Simulation summary

We ran r²SCAN on K2RhF4 (space group I4/mmm, tetragonal) and found that its volume per atom is 16.8 Å3/atom.

When Li3SbO4 (space group P2/c, monoclinic) is calculated with r2SCAN+rVV10, the volume per atom is 9.3 Å3/atom. When it is measured, the volume is 9.49 Å³/atom (293 K, diffraction).

We ran r²SCAN on NaIn2 (space group Imma, orthorhombic) and found that its volume per atom is 27.2 Å3/atom.

We ran r2SCAN+rVV10 on TlAl3Te5 (space group Cm) and found that its volume per atom is 34.2 Å3/atom.

We ran r²SCAN on Y2PtTl (space group P4/mmm, tetragonal) and found that its volume per atom is 24.8 Å3/atom.

When Pt2ThO4 (space group I41/a) is calculated with r2SCAN+rVV10, the volume per atom is 12.9 Å3/atom.

When LiLaS2 (space group Pmmn) is calculated with HSE, the volume per atom is 22.1 Å3/atom.

When LiCr3O8 (space group Pnnm, orthorhombic) is calculated with r2SCAN+U, the volume per atom is 11.6 Å3/atom.

We ran r2SCAN+rVV10 on Sc2ClF5 (space group Amm2, orthorhombic) and found that its volume per atom is 19.8 Å3/atom.

We ran HSE on Rb4ScCr2F12 (space group I41md) and found that its volume per atom is 16.4 Å3/atom.

We ran r2SCAN+D4 on (S2Cl2)(POCl3) (space group P1, triclinic) and found that its volume per atom is 27.6 Å3/atom.

We ran r²SCAN on AlCrVO7 (space group P21/c) and found that its volume per atom is 12.5 Å3/atom.

We ran r²SCAN on U2Ni2In (space group P4/mbm, tetragonal) and found that its volume per atom is 19.7 Å3/atom.

We ran r²SCAN on LuMgCd (space group P63/mmc) and found that its volume per atom is 23.6 Å3/atom.

We ran r²SCAN on Cs3TaTe4 (space group I-43m, cubic) and found that its volume per atom is 49.2 Å3/atom.

When Sr3CdTa8O24 (space group P2, monoclinic) is calculated with HSE, the volume per atom is 13.3 Å3/atom.